DFT results

Q: What does r2SCAN+U give for monoclinic Sc<sub>2</sub>MnCoO<sub>6</sub> [P2<sub>1</sub>/c]?
A: The effective electron mass in the b direction is 1.6 m_0, the effective mass of conduction electrons along a direction inclined 16° to the reciprocal lattice vector a* is 4.4 m_0 and the electron mass 16° off the c-axis is 11 m_0.

Task: estimate the r2SCAN shifted to the HSE06 gap with spin–orbit coupling result for hexagonal tungsten diselenide [P6<sub>3</sub>mc].
Answer: static refractive index n(0) 3.43, electronic contribution to the dielectric constant 11.8, 589 nm refractive index 4.06, long-wavelength birefringence 0.703, birefringence at 589 nm 1.233 and direct absorption edge (α = 1 μm⁻¹) 1.70 eV
In experiments on WSe2 (P63/mmc), the refractive index is 4.5 (at 589 nm, only one index listed). In experiments on WSe2 (layered, uniaxial, P63/mmc), the size of the birefringence is 1.34 (at 1550 nm, optically negative, spectroscopic ellipsometry).

Q: What does DFT (r2SCAN) give for tetragonal PdFr<sub>2</sub>F<sub>5</sub> [P4/mmm]?
A: The formation energy is -2.33 eV atom⁻¹.

Q: What does DFT (r2SCAN) give for orthorhombic GaCo<sub>3</sub>Tb<sub>3</sub> [Cmcm]?
A: The number of electrons in occupied 4p states per Ga atom is 2.5 and the centroid of the occupied Ga 4p PDOS (E<sub>F</sub> = 0) is -2.60 eV.

Q: What does r2SCAN+U give for triclinic MoBa<sub>2</sub>F<sub>7</sub> [P1]?
A: The elastic constant C<sub>11</sub> is 100 GPa, the elastic constant C<sub>12</sub> is 42.0 GPa, the elastic constant C<sub>13</sub> is 41.2 GPa, the elastic constant C<sub>22</sub> is 95.0 GPa, the elastic constant C<sub>23</sub> is 28.9 GPa and the elastic constant C<sub>33</sub> is 96.7 GPa.

Task: estimate the DFT (r2SCAN) result for TiNbAuZn [Pmmm].
Answer: ρλ product along the least favorable axis 14.7 ×10⁻¹⁶ Ω m²

Task: estimate the DFT (r2SCAN) result for cubic Sn<sub>12</sub>Pd<sub>4</sub>La [Im-3].
Answer: N_5d(E<sub>F</sub>) of La in states/(eV·La atom) 0.45, N_4f(E<sub>F</sub>) of La in states/(eV·La atom) 0.27, N_4d(E<sub>F</sub>) of Pd in states/(eV·Pd atom) 0.089, N_5s(E<sub>F</sub>) of Sn in states/(eV·Sn atom) 0.049 and N_5p(E<sub>F</sub>) of Sn in states/(eV·Sn atom) 0.49

Q: What does DFT (r2SCAN) give for tetragonal PdFeLa<sub>2</sub>N [P4/mmm]?
A: The bulk elastic modulus is 94 GPa.

Task: estimate the r2SCAN+rVV10 result for orthorhombic UAuRbSe<sub>3</sub> [Cmcm].
Answer: mean atomic volume 28.0 A^3/atom

Task: estimate the DFT (r2SCAN) result for hexagonal RuCaB [P-6m2].
Answer: average QTAIM charge of Ca 1.36 e, average QTAIM charge of Ru -0.92 e and average QTAIM charge of B -0.43 e

Task: estimate the r2SCAN+rVV10 shifted to the HSE06 gap result for monoclinic HgAg<sub>2</sub>IBr<sub>3</sub> [Cm].
Answer: calculated excess of the optical onset over the energy gap 0.63 eV, direct absorption edge (α = 10 μm⁻¹) 2.85 eV, α<sub>direct</sub> at λ = 589 nm 0.34 per μm and maximum theoretical PV efficiency for a 0.5-micrometer-thick absorber (direct absorption only) 13.0 %

Task: estimate the DFT (r2SCAN) result for tetragonal Ga<sub>3</sub>Ni<sub>4</sub>Ca<sub>2</sub>Si [P-4m2].
Answer: μ_0M_s 0.029 T and spin polarisation P(E<sub>F</sub>) 4 %